Computed values

compound	symmetry	case	method	volume [Å³/atom]	measured
BaSn2IF5	Pmma	-	r2SCAN+rVV10	19.9	-
CoO₂	I4/m	no spin	DFT (PBE)	10.7	CoO2 (Cm): volume 10.12 Å³/atom (diffraction)
Na₂ThTe₃	C2/m	-	r2SCAN+rVV10	32.9	-
KLiNb₂O₆	R3	-	HSE06+D3	12.0	-
Ag4BrCl3	Pm-3m	-	r2SCAN+rVV10	21.5	-
NaGe₂N₃	Cmc2₁	-	r2SCAN meta-GGA	12.3	-
K₂SrCl₄	I-42d	-	r2SCAN meta-GGA	27.5	-
cubic Laves phase NaPt₂	-	-	r2SCAN+rVV10	17.4	volume 17.45 Å³/atom (diffraction)
NaZn₃AlS₅	Cmc2₁	-	r2SCAN+rVV10	20.7	-
HgF₂	P-3m1	-	r2SCAN+rVV10	14.0	HgF2 (Fm-3m): volume 14.17 Å³/atom (diffraction)
Mg3Zn2F10	C2/m	-	r2SCAN meta-GGA	11.4	-
ZnGaAsI	P6₃/mmc	-	HSE06+D3	26.3	-